First-principles data

orthorhombic MgZnO2 (Pmc2_1, no. 26), uniaxially strained by +1.6% along [100] by HSE06@PBE -> calculated electronic band gap 3.83 eV [expt.: MgZnO2 (alloy, P63mc): band gap = 4.5 eV (film)]
cubic Cs2PtCl6 (Fm-3m, no. 225), uniaxially strained by +1.5% along [001] by HSEsol -> calculated electronic band gap 3.41 eV [expt.: unstrained Cs2PtCl6 (Fm-3m): optical gap = 2.16 eV (powder)]
rhombohedral In3Al2As5 (R3m, no. 160), biaxial ε∥ = +2%, (0001) plane by HSE06 hybrid DFT -> calculated electronic band gap 0.92 eV
monoclinic MgZnSi2N4 (P2_1, no. 4), uniaxially strained by -1.5% along [001] by DFT-LDA -> calculated electronic band gap 3.64 eV
Ta2O5 (Pmmn), -0.75% uniaxial strain along [010] by HSE06@PBE -> calculated electronic band gap 4.11 eV [expt.: Ta2O5 (phase not stated): band gap = 4.0 eV (n-type)]
tetragonal HfAuSiP (P4/nmm, no. 129) by DFT-LDA -> calculated electronic band gap 0.00 eV
Mg4PbSiO8 (F-43m), +3% biaxial strain in the (111) plane by HSE06@PBE -> calculated electronic band gap 3.05 eV
1T'-TaTe2, biaxial ε∥ = -1%, (001) plane by LDA+SOC -> calculated electronic band gap 0.00 eV [expt.: unstrained TaTe2 (C2/m): band gap = 0 eV (metallic, no gap)]